1. AuPS2 (space group Cm): PET-OMAD-S+D3(BJ) (machine-learned potential) lowest optical phonon frequency at Γ (imaginary shown as negative) 79.97 1/cm
2. MgSnSe2 (space group R-3m): PET-OMAD-S (machine-learned potential) orientation-averaged phonon thermal conductivity at 300 K 1.984 W/mK, phonon thermal conductivity perpendicular to the c-axis at 300 K 1.842 W/mK, κL along the c axis at 300 K 2.268 W/mK, orientation-averaged phonon thermal conductivity at 300 K for isotopically pure material 2.010 W/mK
3. SnSi11 (space group P3m1): HSE06 (remark: doubtful: it includes the strain energy of another functional's geometry) heat of formation 0.08 eV/atom
4. Sc3Ag2Zn3 (space group P-62m): PET-OMAD-S (machine-learned potential) shear modulus (VRH average) 28.91 GPa, VRH Young's modulus 77.60 GPa, elastic stiffness c11 117.5 GPa, elastic stiffness c12 62.82 GPa, elastic stiffness c13 71.43 GPa, elastic stiffness c33 93.09 GPa
5. Rb2Na2HgAs2 (space group R-3m): PBEsol+SOC lowest optical phonon frequency at Γ (imaginary shown as negative) 28.27 1/cm
6. MgZnCuInS4 (space group I-4), shear strain of +6.75% between the [001] and [110] directions: PBEsol (remark: doubtful) mean high-frequency relative permittivity 7.104, zero-frequency electronic refractive index (directional average) 2.665
7. cubic BAs (space group F-43m), +2% biaxial (110) strain at constant perpendicular cell length: GFN1-xTB (tight binding) (remark: without LO-TO splitting) top zone-centre optical mode 678 1/cm; vs observed: unstrained BAs (zinc blende, F-43m): highest zone-centre phonon 697.7 cm⁻¹ (single crystal, Raman spectroscopy)
8. RbYRuH6 (space group F-43m), on the lattice of KYRuH6: r2SCAN lowest optical phonon frequency at Γ (imaginary shown as negative) 104.5 1/cm, mean high-frequency relative permittivity 4.998, zero-frequency electronic refractive index (directional average) 2.236, double refraction (ne − no) 0.000
9. SrCdSi (space group P63/mmc): WC average volume per atom 25.7 Å³ per atom
10. Cu2InGaS4 (space group I-4), shear strain of +1.8% between the [001] and [110] directions: HSE06 lowest optical phonon frequency at Γ (imaginary shown as negative) 74.47 1/cm
11. Pb2HfTiO6 (space group Cm): PBEsol+U average volume per atom 14.1 Å³ per atom
12. CdSnBr6 (space group R-3): BEEF-vdW heat of formation -0.84 eV/atom
13. Al3PAs2 (space group Imm2): rMS-RPBEl heat of formation -0.57 eV/atom
14. WMo2S2Se4 (space group Cm): GFN1-xTB (tight binding) (remark: without LO-TO splitting) top zone-centre optical mode 379 1/cm
15. WCu2 (space group P6/mmm), in the TiCu2 lattice: MACE-MPA-0 (machine-learned potential) (remark: without LO-TO splitting) top zone-centre optical mode 237 1/cm
16. MgHg2Cd2S5 (space group Imm2): r2SCAN-L average volume per atom 25.3 Å³ per atom
17. LaAg (space group Cmcm): r2SCAN heat of formation -0.26 eV/atom
18. Hg4SSeTe2 (space group I-42m), +2.4% strain along the [110] axis, no transverse cell relaxation: PET-OMat-S+D3(BJ) (machine-learned potential) strain-induced change in total energy 3.780 meV per atom, σ (uniaxial, tension positive) 1.574 GPa
19. Zr2InN (space group R-3m): r2SCAN+SOC DOS near EF (about ±0.2 eV) 0.435 states/eV per atom, avg. Fermi velocity vF 3.958 10⁵ m/s
20. MgYSn2 (space group P4/mmm), shear strain of +0.75% between the [001] and [110] directions: PET-OMat-S (machine-learned potential) strain-induced change in total energy 0.110 meV per atom, shear stress component 0.183 GPa
21. BaSr2O3 (space group P-3m1): r2SCAN elastic stiffness c33 153.8 GPa, elastic stiffness c44 53.50 GPa, isotropic Poisson ratio (VRH) 0.256, longitudinal wave speed cL in a polycrystal 5.347 km s⁻¹, polycrystalline shear wave velocity 3.063 km s⁻¹, elastic Debye temperature θD 382.8 K
22. Ti4AsSiN2 (space group P-6m2): r2SCAN theoretical density 5.312 g/cm^3, mean nearest-neighbour distance 2.237 angstrom, lattice parameter a 3.092 angstrom, c lattice constant 12.17 angstrom, ⟨d⟩ from the As site to its 12 NNs 2.838 angstrom
23. Hg2Cd3 (space group C2/m): r2SCAN (remark: doubtful: it relaxed to a cell whose proportions differ from the given one's by over 8%; without LO-TO splitting) top zone-centre optical mode 146 1/cm
24. BiGaO3 (space group Pcca), uniaxial strain ∥ [001]: -2.4%: PBEsol lowest optical phonon frequency at Γ (imaginary shown as negative) 29.81 1/cm, mean high-frequency relative permittivity 5.380, zero-frequency electronic refractive index (directional average) 2.320